First-principles data

monoclinic tungsten dioxide by vdW-DF3-opt2 → mean atomic volume 11 Å^3/atom [lab value: volume = 11.09 Å³/atom (diffraction)]
body-centered cubic tungsten by r²SCAN+D3 → shear modulus (isotropic average) 167 GPa, orientation-averaged Young's modulus 429 GPa, isotropic Poisson ratio ν 0.283, second-order elastic constant C11 570 GPa, second-order elastic constant C12 208 GPa, second-order elastic constant C13 208 GPa [lab value: shear modulus = 160 GPa (bcc, polycrystal), Young's modulus = 387 GPa (bcc alpha-W, surface Brillouin spectroscopy), Poisson's ratio = 0.28 (polycrystal, 295 K), C11 = 501 GPa (cubic, single crystal, 293 K), C12 = 205 GPa (single crystal, 293 K)]
La3Si2 (P4/mbm) by revTPSS → mean atomic volume 27 Å^3/atom
MAX-phase Ti2AlN by DFT (r2SCAN) → cohesive energy (Ec) 5.73 eV per atom
chalcopyrite AgGaS2 (I-42d) by vdW-DF2 → computed min. direct gap 0.58 eV [lab value: band gap = 2.73 eV]
HoIr (Pm-3m) by r²SCAN+D3 (remark: in its own antiferromagnetic order; 4f moments left out) → total magnetic moment per atom 0.0 μ_B/atom
EuIr2Si2 (I4/mmm) by DFT (PBE) → spin moment per Eu atom 6.61 Bohr magnetons
zirconium tungstate (P213) by vdW-DF2 → mean atomic volume 19 Å^3/atom [lab value: volume = 17.44 Å³/atom (diffraction)]
LaCu2 (P6/mmm) by B3LYP → mean atomic volume 22 Å^3/atom [lab value: volume = 20.81 Å³/atom (diffraction)]
CuCd(SeO3)2 (P21/c) by RPBE (remark: it relaxed far from the starting structure) → spin moment per Cu atom 0.59 Bohr magnetons
β-KBiSe2, geometry optimized at the r²SCAN+rVV10 level by r²SCANh → computed min. direct gap 2.25 eV [lab value: KBiSe2 (alloy, Fm-3m): band gap = 0.84 eV (diffuse reflectance)]
rocksalt tantalum carbide (Fm-3m) by DFT (PBE) → mean atomic volume 11 Å^3/atom [lab value: volume = 11.04 Å³/atom (diffraction)]